ZnBeSe2 [I-42d] / PBEsol+D3 / cell volume per atom: 19 Å^3/atom
Sr<sub>2</sub>Fe<sub>2</sub>OSe<sub>2</sub>F<sub>2</sub> [I4/mmm, no. 139], P = 8 GPa / DFT-HSE06 / cell volume per atom: 16 Å^3/atom
SnHgAg2SSe3 [Cm, #8] / PET-OMAD-S (machine-learned potential) / cell volume per atom: 26 Å^3/atom
NaO4Cl [I-42m] / DFT-PBEsol / cell volume per atom: 13 Å^3/atom; vs observed: NaO4Cl (Cmcm): volume = 13.58 Å³/atom (diffraction)
Ca<sub>3</sub>PbSe<sub>4</sub> [Pmmm, no. 47] / r2SCANh / cell volume per atom: 27 Å^3/atom
Ag2Au2SnSb [P4mm] / HISS+SOC / cell volume per atom: 20 Å^3/atom
ZrGe [Cmcm], +3% biaxial strain in the (001) plane / DFT (LDA) / cell volume per atom: 19 Å^3/atom
InAl<sub>2</sub>Ga<sub>3</sub>N<sub>6</sub> [P1, no. 1] / DFT (LDA) / cell volume per atom: 11 Å^3/atom
In2Ga3As4Bi [I-4m2] / DFT-PBEsol / cell volume per atom: 26 Å^3/atom
MgYPdAg [F-43m] / SevenNet-0 (machine-learned potential) / cell volume per atom: 21 Å^3/atom
Cs<sub>2</sub>RbGaF<sub>6</sub> [Fm-3m, no. 225] / vdW-DF-cx / cell volume per atom: 19 Å^3/atom
K6O2S [P-31m] / rev-vdW-DF2 / cell volume per atom: 31 Å^3/atom
HfZrMoTe6 [P3m1] / r2SCAN+rVV10 / cell volume per atom: 29 Å^3/atom
TaPdGe [P63mc] / DFT-PBEsol / cell volume per atom: 16 Å^3/atom
Pb<sub>2</sub>Zn<sub>3</sub>CdO<sub>6</sub> [C2, no. 5] / HISS+SOC / cell volume per atom: 13 Å^3/atom
SnGe<sub>3</sub>Se<sub>3</sub>Te [Pm, no. 6], -0.8% equibiaxial strain in (001) / r2SCAN+rVV10 / cell volume per atom: 26 Å^3/atom
Sr<sub>4</sub>Zn<sub>2</sub>SbAsBi<sub>2</sub> [Cm, no. 8] / r2SCAN+D3(BJ)-ATM / cell volume per atom: 32 Å^3/atom
Sn<sub>2</sub>F<sub>3</sub>Br [Cmcm, no. 63] / r2SCAN+rVV10 / cell volume per atom: 21 Å^3/atom
AlBP<sub>2</sub> [R3m, no. 160], -1% [0001] uniaxial strain / DFT-r2SCAN / cell volume per atom: 16 Å^3/atom
Zr<sub>2</sub>SSe<sub>2</sub>Te [P3m1, no. 156] / rVV10 / cell volume per atom: 27 Å^3/atom
BaPtCu4 [P-6m2] / PET-OMAD-S (machine-learned potential) / cell volume per atom: 17 Å^3/atom
In3Ga3Sb2P4 [Cm] / CHGNet 0.3.0+D3(BJ) (machine-learned potential) / cell volume per atom: 25 Å^3/atom
Na<sub>2</sub>YAgBr<sub>6</sub> [R3, no. 146] / DFT-PBEsol / cell volume per atom: 31 Å^3/atom
GaBNSb [Pmc2<sub>1</sub>, no. 26] / DFT-HSE06 / cell volume per atom: 17 Å^3/atom